DFT results

compound & symmetry & case & functional & mean atomic volume [A^3/atom] & experimental value \\
\hline
AgCu & P3m1 & -1.5% biaxial strain in the (11-20) plane & EAM (force field) & 14.4 & - \\
geikielite (MgTiO3) & R-3 & - & SevenNet-0 (machine-learned potential) & 10.5 & volume = 10.25 Å³/atom (diffraction) \\
21R-SiC & R3m & +1.5% uniaxial strain along [0001] & SevenNet-0 (machine-learned potential) & 10.6 & unstrained SiC (P3m1): volume = 10.35 Å³/atom (diffraction) \\
LuSi2TaO8 & I-4m2 & - & SevenNet-l3i5 (machine-learned potential) & 11.0 & - \\
LiInO2 & P63/mmc & - & DFT (PBEsol) & 13.5 & - \\
Ba2PtAuAs2 & P-6m2 & (11-20) biaxial strain, ε = -1.5% & DFT (PBE) & 26.8 & - \\
K2NiF4-type La2NiO4 & - & at a pressure of 2 GPa & revPBE & 14.5 & La2NiO4 (I4/mmm) at ambient pressure: volume = 13.61 Å³/atom (diffraction) \\
indium monoarsenide & - & (001) biaxial strain, ε = -1.6% & PET-OMAD-S+D3(BJ) (machine-learned potential) & 27.0 & unstrained InAs (F-43m): volume = 27.79 Å³/atom (diffraction) \\
Rb2Hf2O5 & P4/mmm & - & SevenNet-l3i5 (machine-learned potential) & 16.8 & - \\
barium dichloride & Pnma & (001) biaxial strain, ε = -2.4% & PET-OMAD-S+D3(BJ) (machine-learned potential) & 26.5 & unstrained BaCl2 (Pnma): volume = 29.24 Å³/atom (diffraction) \\
Cs2LiAlI6 & P4/mmm & - & WC & 37.2 & - \\
NaNiTiF6 & P321 & - & PBE+U & 12.3 & - \\